First-principles data

crystal	space group	system	theory	remark	result	lab value
Mo6PtAl	Pm-3, cubic	-	PET-OMat-S (machine-learned potential)	-	Voigt–Reuss–Hill shear modulus 88.56 GPa; Young's modulus (Voigt–Reuss–Hill average) 233.9 GPa; stiffness matrix element C11 371.7 GPa; stiffness matrix element C12 140.3 GPa; stiffness matrix element C44 73.99 GPa	-
Zn2In3AlO8	R-3m, rhombohedral	-	SevenNet-0 (machine-learned potential)	-	enthalpy of formation -1.77 eV per atom	-
AlB2-type CrB2	P6/mmm	-	PBEsol	not the ground state	volume 7.4 Å3/atom	volume = 7.82 Å³/atom (diffraction)
Na2O	Pn-3m, cubic	-	vdW-DF-C09	without LO-TO splitting	highest Γ-point phonon frequency 436 cm^-1	-
Ga3AlN4	P3m1	-	PBEsol	-	static dielectric constant κ 9.9	-
Mg2Zn3O5	Imm2, orthorhombic	-1.5% (001) biaxial strain	rigid-ion Morse (force field)	-	volume 11.8 Å3/atom	-
Hf3Zn	Pmm2	-	LDA (VWN)	-	density of states N(E) averaged over approximately EF ± 0.2 eV 0.893 states/eV per atom; average vF 2.119 10⁵ m/s	-
WHfO4	P-421m, tetragonal	-	MACE-MPA-0 (machine-learned potential)	doubtful: it relaxed to a cell whose proportions differ from the given one's by over 8%	volume 12.5 Å3/atom	-
6H-ZnS	P63mc, hexagonal	-	HSE06@PBE	-	calculated Eg 3.45 eV	band gap = 3.84 eV (6H)
willemite-II Si3N4	I-43d	-	WC	-	calculated lowest direct bandgap 4.091 eV	Si3N4 (γ, spinel, Fd-3m): band gap = 5.05 eV
wurtzite GaN	P63mc	+2.4% biaxial strain in the (0001) plane	Stillinger-Weber (force field)	without LO-TO splitting	highest Γ-point phonon frequency 842 cm^-1	unstrained GaN (P63mc): highest zone-centre phonon = 692 cm⁻¹ (300 K, inelastic x-ray scattering)
cubic SrTiO3	-	+2.4% strain along the [110] axis, no transverse cell relaxation	rigid-ion Morse (force field)	-	strain-induced change in total energy 6.499 meV per atom; longitudinal stress in uniaxial tension (+) or compression (−) 6.999 GPa	-